2H-AlP, under biaxial strain of +2% in the (0001) plane by MACE-MPA-0 (machine-learned potential) → energy relative to the unstrained cell 9.662 meV/atom, mean in-plane stress, positive in tension 3.626 GPa
B1 RbF, under biaxial strain of -3% in the (110) plane by GW (G₀W₀@LDA) → computed band gap 9.2 eV [measured: unstrained RbF (Fm-3m): band gap = 10.3 eV]
MgB2Br8 (space group P-3m1) by PBE+D3(BJ) → formation energy -0.8 eV per atom
ordered CuIn0.5Ga0.5O2 (space group P-3m1), uniaxial [0001] strain of +1% by GGA-PBEsol → mean transverse strain -0.388 %